Crystal, Symmetry, Case, Functional, Remark, Calculated band gap [eV], experiment
Ta2BaSe3S3, Cm, -, vdW-DF3-opt1, -, 0.99, -
Ir3Nb, P63/mmc, "(10-10) face, film 9.6 angstroms in thickness", TM, -, 0.00, -
CdZn3Zr8O2, P1, -, HSE12s, -, 0.00, -
AuYBaTe3, Cmcm, -, LDA, -, 0.57, -
RbKCs2Te4Se2, Cm, -, HSE, -, 1.29, -
laurionite-type SrHOI, -, "(010) face, film 8.4 angstroms in thickness", GGA-PBEsol, -, 3.55, -
InAuPd4, C2/m, -, HSE, -, 0.00, -
CdMg5Ir8Si2, Amm2, -, HSE, -, 0.00, -
Hf2CN4, P-3m1, "(11-20) surface, 3.5 Å film", mTASK, -, 3.00, -
WTa4C5, -, "(100) slab, approx. thickness: 14 Å, orientation: {211} (parent cubic basis), substitution: Nb for outermost Ta", r²SCAN, -, 0.00, -
ZnMg4Ca2, -, "(0001) slab, film thickness ~15 Å, plane indexed on the ordered lattice, Ag replacing the outermost Mg atoms", HSE, -, 0.00, -
In2Se, C2/m, -, HSE, -, 0.00, -
Bi2ZnCaBa, Cmc21, -, LDA, doubtful: the gap is so narrow that the bands may be crossed or inverted, 0.11, -
Ag4Sc, I4/m, "(110) face, film 4.6 angstroms in thickness", r2SCAN+SOC, -, 0.00, -
Ti2TaNi2Al5, P4/mbm, "(100) surface, 8.6 Å film", HSE12s, -, 0.00, -
Al3InAs3Sb, P3m1, "(11-20) face, film 8.3 angstroms in thickness", N12-SX, -, 1.96, -
Pt3BaAs, Cmcm, "(110) face, film 10.9 angstroms in thickness", GGA-PBEsol, -, 0.00, -
PdSeICl, P-1, -, HSE, -, 1.43, -
AlY3N, Cmcm, "(110) face, film 13.6 angstroms in thickness", HSEsol, -, 0.00, -
TiTaNbMn3, I4/mmm, -, LDA, -, 0.00, -
Au2Pd8Te, C2/m, "(100) face, film 13.7 angstroms in thickness", HSE, -, 0.00, -
Al2Y4O, I4/mmm, "(100) face, film 9.1 angstroms in thickness", r2SCAN+rVV10, -, 0.00, -
Ni, Fm-3m, "(001) surface, 12.1 Å film", r²SCAN, -, 0.00, "bulk Ni (Fm-3m): band gap = 0 eV (a metal, no gap)"
Ni5V, C2/m, "(110) face, film 9.4 angstroms in thickness", HISS, -, 0.00, -
Ga2In6Te5SeS2, Cm, -, HSE06+D3(BJ), -, 0.57, -
Ga2Co2Y, I4/mmm, -, r²SCAN, -, 0.00, -
VNICl3, P-1, "isolated sheet, 2L", HSE06+D3, -, 2.45, -
RuMo2V3, Cmmm, "(010) face, film 12.8 angstroms in thickness", SG4, -, 0.00, -
Na2H6PtO6, P-3, "isolated sheet, 1 ML", LDA, -, 3.07, -
La4N2O3, C2/m, "(010) face, film 7.3 angstroms in thickness", HSE, -, 2.26, -
V3SiC, Cmcm, "(110) face, film 11.5 angstroms in thickness", r²SCAN, -, 0.00, -
Bi2Te2Se, P21/m, -, HSE, -, 0.78, "Bi2Te2Se (kawazulite, rhombohedral tetradymite-type, R-3m): band gap = 0.3 eV (single crystal, 295 K, infrared reflectance with Kramers-Kronig analysis)"